First-principles data

According to r²SCAN+rVV10, orthorhombic CaBi2Nb2O9 has a shear modulus of 60 GPa and a Young's modulus of 144 GPa.
At the G₀W₀@r²SCAN level, Hf3Sb in I-4 shows a lifetime of electrons at 2 eV by G0W0 of 5.7 fs, an inelastic mean free path of electrons at 2 eV by G0W0 of 0.9 nm, an inelastic mean free path of electrons at 5 eV by G0W0 of 0.2 nm, a lifetime of holes at 2 eV by G0W0 of 2.7 fs and an inelastic mean free path of holes at 2 eV by G0W0 of 0.4 nm.
At the AMSET (on r²SCAN's bands) level, La3AsS6 in Cmc2_1, No. 36 shows a mobility of electrons in the photodiode of 4.8 cm²/(V s) and a mobility of holes in the photodiode of 7.4 cm²/(V s).
According to r²SCAN+rVV10, Nd6MgS8 in Fm-3m, No. 225 (remark: 4f levels left out) has a computed band gap of 0.0 eV.
At the DFT (r2SCAN) level, the (101) surface of Ba2WO5 in Pnma shows a surface energy of 0.5 J/m².
According to Boltzmann equation in the hybrid HSE06, Sr3SbBO3 in P6_3/mmc, No. 194 (temperature: 300) has a mean lattice thermal conductivity at 300 K by the Boltzmann equation in HSE06 of 2.57 W/(m K), a lattice thermal conductivity in its worst direction at 300 K by the Boltzmann equation in HSE06 of 2.54 W/(m K), a ratio of the best direction's lattice thermal conductivity to the worst's at 300 K by the Boltzmann equation in HSE06 of 1.02, a mean width of the phonons, as a share of their frequency, at 300 K by the Boltzmann equation in HSE06 of 2.57 % and a share of the lattice thermal conductivity that is tunnelling between modes at 300 K by the Boltzmann equation in HSE06 of 5.86 %.
According to DFT (r2SCAN), Ca2HfO4 in Pbca has a bulk modulus of 137 GPa.
According to DFT (r2SCAN), Ti5Ge2Sb2 in Cmce has a bulk modulus of 118 GPa.
At the DFT (r2SCAN) level, the (11-23) surface plane of ordered ZnSe0.75S0.25 in R3m, No. 160 shows a surface energy of 0.6 J/m².
At the DFT (r2SCAN) level, MnCo in R-3m, No. 166 shows a computed band gap of 0.0 eV.
At the r²SCAN+rVV10 level, Ba2SrO3 in Immm, No. 71 shows a density of 5.78 g/cm³, an energy above competing phases of 21 meV/atom and a cohesive energy of 5.37 eV/atom.
In the lab, ZnGa2O4 (Fd-3m) shows a thermal conductivity of 22.9 W/(m K) (single crystal, 295 K, 2-omega method) and a thermal conductivity of 19.46 W/(m K) (polycrystal, 295 K). At the Boltzmann equation in PET-MAD, on a structure that the potential relaxed and DFT didn't level, ZnGa2O4 in Fd-3m, No. 227 (temperature: 300) shows a share of the lattice thermal conductivity that is tunnelling between modes at 300 K by the Boltzmann equation in a learned potential of 4.00 %, a share of the heat-carrying phonons' scattering that is by four-phonon collisions at 300 K by the Boltzmann equation in a learned potential of 4.0 %, a free path beyond which half of the heat is carried at 300 K by the Boltzmann equation in a learned potential of 115.8 nm, a lattice thermal conductivity along a at 300 K by the Boltzmann equation in a learned potential of 21.15 W/(m K), a lattice thermal conductivity along b at 300 K by the Boltzmann equation in a learned potential of 21.15 W/(m K) and a lattice thermal conductivity along c at 300 K by the Boltzmann equation in a learned potential of 21.15 W/(m K).
According to DFT (r2SCAN), YTa3O9 in P2_1/m, No. 11 has a density of 8.01 g/cm³, an energy above competing phases of 1 meV/atom and a cohesive energy of 7.43 eV/atom.
At the DD-r²SCANH level, orthorhombic perovskite ScAlO3 shows an excess of the least direct gap over the band gap by DD-r2SCANH of 0.17 eV.
According to r²SCAN+rVV10, Li4Mg3Bi in Im-3m, No. 229 has a density of 3.20 g/cm³, an energy above competing phases of 125 meV/atom, a cohesive energy of 2.02 eV/atom and a states at Fermi level of 0.32 per eV per atom.
At the r²SCAN+rVV10 level, ordered SrSe0.25S0.75 in C2/m, No. 12 shows a bulk modulus of 52 GPa.